First-principles data

We ran HSEsol on CsCl-type PuTe and found that its calculated band gap is 0.0 eV.
We ran MACE-MPA-0 (machine-learned potential) on Ni3CuSn3 (Cm) and found that its shear modulus (Hill average) is 33.55 GPa, its Young's modulus (Hill average) is 90.06 GPa, its Poisson's ratio (Hill average) is 0.342, its longitudinal speed of sound in a polycrystal is 4.082 km/s, its transverse speed of sound in a polycrystal is 2.000 km/s and its elastic Debye temperature is 260.9 K.
We ran DFT-r2SCAN on Ta2InSe2S2 (Cc) (ordered Cc structure with 57% unlike-atom pairs) and found that its density of states within about 0.4 eV of the Fermi level is 0.339 states/eV per atom and its energy relative to the Imm2 order is 4.352 meV/atom.
We ran TM on Ta2MoS4Se2 (P-6m2) (-1.5% biaxial strain parallel to (0001)) and found that its density of states within about 0.2 eV of the Fermi level is 0.572 states/eV per atom.
We ran DFT-PBEsol on CsV2S2O (P4/mmm) and found that its density of states within about 0.4 eV of the Fermi level is 0.349 states/eV per atom, its shear modulus (Hill average) is 45.79 GPa, its Young's modulus (Hill average) is 111.4 GPa, its largest spin moment on one atom is 1.325 μB, its Poisson's ratio (Hill average) is 0.216 and its longitudinal speed of sound in a polycrystal is 5.200 km/s.
When Hf2VAl (P4/mmm) (at the lattice parameters of Hf2VIn) is calculated with TASK, the spin polarisation near the Fermi level is -70.67 % and the largest spin moment on one atom is 2.246 μB.
We ran HSE06+D3 on C8H16N2O8S2 (P-1) and found that its lattice constant a is 5.251 Å, its lattice constant b is 6.546 Å, its lattice constant c is 10.42 Å, its density is 1.690 g/cm³, its mean distance to the nearest neighbour is 1.142 Å and its shortest distance from S to its first shell of neighbours is 1.339 Å. Experiment gives it a = 5.275, b = 6.651, c = 10.44 Å (single crystal, 295 K, single-crystal X-ray diffraction, on the paper's own axes).
We ran DFT-HSE06 on BaSrLaRuO6 (F-43m) (remark: not the ground state) and found that its volume is 15 Å³ per atom.
We ran PBEsol+DMFT on Ti4CrFe3 (P4/mmm) and found that its largest lasting moment of a d shell in the paramagnet is 0.750 μB, its largest instantaneous moment of a d shell is 2.141 μB and its mass enhancement of the quasiparticles is 1.442.
We ran DFT-r2SCAN on KNaZnCdSbAs (P3m1) and found that its calculated band gap is 0.5 eV.
When Ca4SnGeS6 (C2/m) is calculated with revTPSS (remark: doubtful), the mean electron effective mass is 0.20 electron masses.
When CBrAs (R3m) (-1.5% biaxial strain in the (0001) plane, other dimensions held) is calculated with HSE06+D3, the calculated smallest direct gap is 4.076 eV and the hole mass (harmonic mean over directions) is 1.258 m_e.